DFT results

PET-OMAD-S (machine-learned potential) run on WC-type MoN (P-6m2), (11-20) surface, 4.3 Å film finished: γ_surf = 2.31 J m-2
rev-vdW-DF2 run on cubic ZrTi₃N₄ (Pm-3m), Pb_Zr defect, 1 in 4 (remark: doubtful: it includes the strain energy of another functional's geometry) finished: substitution energy E_sub = 8.86 eV
optB88-vdW run on hexagonal TiS (titanium monosulfide) (P-6m2), (11-20) slab, 6.5 Å film finished: IP = 4.15 eV
DFT (PBEsol) run on triclinic InAlSO₂ (P1) (remark: doubtful: the cell and its end members may not have kept one structure) finished: enthalpy of mixing ΔH_mix from the R32 end members InAlO₃ and InAlS₃ = 49.83 meV atom⁻¹
DFT (LDA) run on Pt2Mo-type VNi₂ (Immm), (110) slab, 10.2 Å film finished: work function φ = 5.14 eV
MACE-MPA-0+D3(BJ) (machine-learned potential) run on triclinic In₂Al₅GaO₁₂ (P1) finished: shear modulus (VRH average) = 74.32 GPa, Young's modulus (Voigt–Reuss–Hill average) = 193.8 GPa, maximum zone-centre phonon frequency ω_max of the modelled cell = 785.5 cm^-1, enthalpy of mixing ΔH_mix from the Cm end members InGa₃O₆ and InAl₃O₆ = -0.544 meV atom⁻¹, νH = 0.303, longitudinal wave speed cL in a polycrystal = 7.418 km s⁻¹
LDA (VWN) run on ThCd₂, (11-20)-oriented slab, about 8 Å thick, with La for the outermost Th finished: calculated band gap = 0.00 eV
DFT (PBEsol) run on YFe3 (R-3m) finished: lattice constant a = 4.982 Å, cell parameter along the c axis = 23.82 Å [lab value: a = 5.133, c = 24.6 Å (PuNi3 type)]
DFT (PBE) run on WMoO4 (Cmmm), (010) surface, 14.0 Å film finished: work function φ = 5.33 eV
DFT (PBEsol) run on trigonal Ba₃Sr₂Ta₂Nb₂O₁₅ (P3m1) finished: electron effective mass m* = 0.78 m₀
DFT (PBEsol) run on tetragonal PdAu₃ (I4/mmm) finished: E_form = -0.08 eV/atom [lab value: PdAu3 (alloy, Fm-3m): formation enthalpy = -32 kJ/mol, or -0.082 eV/atom (298 K, direct reaction calorimetry)]
DFT (LDA) run on VO₂ (vanadium dioxide), (100)-oriented slab, about 11 Å thick, with S for the outermost O finished: density of states within about 0.2 eV of the Fermi energy = 0.711 states/eV per atom, spin polarization near the Fermi level = 8.04 %, largest on-site spin moment = 0.853 μB
PET-MAD-S 1.6 (machine-learned potential) run on Mg3CdZn4Se8 (P3m1) finished: bulk elastic modulus = 53 GPa
DFT (PBE) run on InGaN2 (Pmc21), (010) surface, 11.7 Å film finished: electron affinity (EA) = 4.54 eV
DFT (PBEsol) run on LaSn2 (Cmmm), (100) surface, 6.8 Å film finished: work function φ = 3.73 eV
DFT (PBEsol) run on trigonal In₂CS (P3m1), (11-20) slab, 5.7 Å film finished: average distance from each atom to its closest neighbor = 2.237 Å, separation of the film's two opposite outermost atomic planes = 4.084 Å, smallest interatomic separation = 2.101 Å